{"formula": "Zn2SeTe", "sg": "P3m1", "xc": "MACE-MPA-0 (machine-learned potential)", "remark": "without LO-TO splitting", "highest optical phonon frequency at Γ [1/cm]": 190}
{"formula": "SnGeSiN4", "sg": "Pm", "case": "+3% (100) biaxial strain", "xc": "PET-OMAD-S (machine-learned potential)", "strain energy [meV/atom]": 19.75, "average of the two in-plane principal stresses (tension taken as positive) [GPa]": 7.885}
{"formula": "NbS2", "sg": "R-3m", "xc": "GFN1-xTB (tight binding)", "remark": "without LO-TO splitting", "highest optical phonon frequency at Γ [1/cm]": 357, "experiment": "NbS2 (3-layer polytype, R3m): highest zone-centre phonon = 450 cm⁻¹ (Raman spectroscopy)"}
{"formula": "Mg3SSeTe", "sg": "P3m1", "case": "0.5 GPa", "xc": "HSE03", "theoretical E_g (direct) [eV]": 2.077}
{"formula": "CoNi4Si10", "sg": "R-3m", "case": "under uniaxial strain of -1.5% in the [0001] direction", "xc": "GGA-PBEsol", "density of electronic states g(E) within roughly 0.4 eV on either side of the Fermi level [states/eV per atom]": 0.228, "strain energy [meV/atom]": 2.426, "uniaxial stress (tension positive) [GPa]": -4.069}
{"formula": "NaBa2Ni3O6", "sg": "Fmmm", "xc": "PBE+U", "theoretical band gap on the k-point mesh, which may exceed the true gap (0 if below 0.1 eV) [eV]": 1.42}
{"formula": "Sn4Ge2SeTe5", "sg": "P3m1", "case": "-1.5% (0001) biaxial strain", "xc": "GGA-PBE", "strain perpendicular to the (0001) plane [%]": 1.682}
{"formula": "RuIr2NbO8", "sg": "Imm2", "case": "strained +3% in shear between [100] and [010]", "xc": "RPBE", "density of electronic states g(E) within roughly 0.4 eV on either side of the Fermi level [states/eV per atom]": 0.410}
{"formula": "rock-salt LiCl", "sg": "Fm-3m", "case": "+2.4% (110) biaxial strain", "xc": "rSCAN", "strain energy [meV/atom]": 3.499, "average of the two in-plane principal stresses (tension taken as positive) [GPa]": 1.722}
{"formula": "WMoCSi", "sg": "Pmm2", "xc": "GGA-PBE", "remark": "without LO-TO splitting", "highest optical phonon frequency at Γ [1/cm]": 553}
{"formula": "rutile CoF2", "case": "under biaxial strain of +1.6% in the (001) plane, other dimensions fixed", "xc": "GGA-PBEsol", "mean nearest-neighbour distance [Å]": 2.011, "shortest Co nearest-neighbour distance [Å]": 2.011, "maximum distance from Co to its first-shell neighbors [Å]": 2.060}
{"formula": "K2PdCl4", "sg": "P4/mmm", "case": "+1.5% (001) biaxial strain", "xc": "r²SCAN", "strain energy [meV/atom]": 0.959, "average of the two in-plane principal stresses (tension taken as positive) [GPa]": 0.468}
{"formula": "Ge5SiN8", "sg": "I-4", "case": "-3% (001) biaxial strain", "xc": "HSE06@PBE", "theoretical E_g (direct) [eV]": 3.769}
{"formula": "Na2CuCl3", "sg": "P-3m1", "xc": "WC", "mean atomic volume [A^3/atom]": 20}
{"formula": "ZrSiO4", "sg": "I4_1md", "xc": "TPSS", "remark": "doubtful: it includes the strain energy of another functional's geometry", "enthalpy of formation [eV per atom]": -2.9, "experiment": "ZrSiO4 (phase not stated): formation enthalpy = -2036 kJ/mol, or -3.517 eV/atom (298 K)"}
{"formula": "SnGeSi2O8", "sg": "C2", "xc": "LDA", "remark": "doubtful: it relaxed to a cell whose proportions differ from the given one's by over 8%", "theoretical electronic band gap [eV]": 3.0}
{"formula": "Hg3Sb2", "sg": "Pn-3m", "xc": "GGA-PBEsol", "density of electronic states g(E) within roughly 0.2 eV on either side of the Fermi level [states/eV per atom]": 0.444}
{"formula": "Ti3NbO8", "sg": "P-4m2", "xc": "GGA-PBE", "net spin moment [μB per atom]": 0.1}
{"formula": "InVC2", "sg": "P3m1", "xc": "GGA-PBE", "mean atomic volume [A^3/atom]": 14}
{"formula": "InGa5N6", "sg": "Cm", "case": "+4.5% (001) biaxial strain", "xc": "GGA-PBEsol", "mean atomic volume [A^3/atom]": 13}
{"formula": "Sr6SiGeO2", "sg": "Pmma", "case": "+2.4% biaxial strain in the (001) plane", "xc": "HSE03", "theoretical E_g (direct) [eV]": 0.548}
{"formula": "InGa3Se4", "sg": "Cm", "case": "-0.8% (100) biaxial strain", "xc": "GLLB-SC", "effective mass of electrons [m0]": 0.14}
{"formula": "bcc Fe", "xc": "LDA", "mean atomic volume [A^3/atom]": 10, "experiment": "volume = 11.77 Å³/atom (300 K, diffraction)"}
{"formula": "SnVGe2", "sg": "Pmm2", "case": "using the SnSiGe2 cell parameters", "xc": "GGA-PBE", "density of electronic states g(E) within roughly 0.2 eV on either side of the Fermi level [states/eV per atom]": 0.946, "average v_F [10⁵ m/s]": 1.943, "spin polarisation in the vicinity of the Fermi level [%]": 51.80, "largest atomic spin magnetic moment [μB]": 1.091}